Simulation summary

We ran GGA-PBEsol on matlockite-type BaFBr (P4/nmm) and found that its calculated band gap Eg is 4.73 eV. Experiment gives it a band gap of 8.3 eV (excitation spectrum threshold).
We ran HSE06+D3(BJ) on a sheet of BiSbSe₃ (parallel-stacked bilayer, Se on top of Sb) and found that its calculated band gap Eg is 0.80 eV.
When InAl₃As₂P₂ (Amm2) (3/3 superlattice) is calculated with PBEsol+D3, the calculated band gap Eg is 1.22 eV.
We ran GGA-PBE on MgCdZn2S4 (P3m1) (2 + 2 superlattice) and found that its calculated band gap Eg is 1.66 eV.
We ran HSE06@PBE on WMoSeSTe₂ (P3m1) (1/1 superlattice) and found that its calculated band gap Eg is 0.83 eV.
We ran PBE0+D3(BJ) on Sr2ZrTiO6 (P4/mmm) (1 + 1 superlattice) and found that its calculated band gap Eg is 4.10 eV.
We ran r²SCAN on CdHg₂Zn₃Se₃S₃ (Cm) (1/1 superlattice) and found that its calculated band gap Eg is 0.51 eV.
We ran revPBE+D3(BJ) on La₂SbF₂Br (P4mm) and found that its calculated band gap Eg is 0.17 eV.
We ran GGA-PBEsol on V₄Ga₂PN (P3̄m1) (1/1 superlattice) and found that its calculated band gap Eg is 0.00 eV.
We ran r2SCAN+D3(BJ) on a sheet of SnSSe and found that its calculated band gap Eg is 1.22 eV.
When a sheet of ZrSSe (double layer, interlayer rotation 180°, S–S eclipsed across the interface) is calculated with HSEsol, the calculated band gap Eg is 1.18 eV.
When a sheet of WSSe (two layers, parallel, Se over a hollow) is calculated with vdW-DF, the calculated band gap Eg is 0.74 eV.
When Mg₃Sb₂As₂P₂ (Cmm2) (1/1 superlattice) is calculated with vdW-DF-cx, the calculated band gap Eg is 0.00 eV.
We ran GGA-PBEsol on bcc V and found that its calculated band gap Eg is 0.00 eV. In experiments on it, the band gap is 0 eV (a metal, no gap).
When Mg₃SSe₂ (I4̄m2) is calculated with HSE06@PBE, the calculated band gap Eg is 3.73 eV.
We ran GGA-PBEsol on Sn₄TeSSe₂ (P4/mmm) (2/2 superlattice) and found that its calculated band gap Eg is 0.00 eV.
When MgCdSe2 (P3m1) is calculated with HSE06@PBE, the calculated band gap Eg is 2.10 eV.
We ran GW (G0W0 from PBE) on ScBN₂ (P3m1) and found that its calculated band gap Eg is 2.91 eV.
We ran AM05 on MnNiSTe (P3m1) and found that its calculated band gap Eg is 0.00 eV.
When TaAsP (P2/m) (1/1 superlattice) is calculated with HSE (remark: doubtful: the step to a band edge, which was taken from another method's bands, may not hold here), the calculated band gap Eg is 0.00 eV.
When CuPt-ordered InAs₀.₅Sb₀.₅ (R3m) is calculated with AM05, the calculated band gap Eg is 0.00 eV. As measured, InAs0.5Sb0.5 (alloy, zinc blende, F-43m) has a band gap of 0.11 eV (film, 5 K, magneto-infrared transmission).
When LiScSe₂ (P6̄m2) is calculated with GGA-PBEsol, the calculated band gap Eg is 0.63 eV.
We ran GGA-PBE on Ni₄PtGeSi₂ (Pmm2) (1/1 superlattice) and found that its calculated band gap Eg is 0.00 eV.
When TiSnO₄ (Cmmm) (1/1 superlattice) is calculated with GW (G0W0 from LDA), the calculated band gap Eg is 3.37 eV.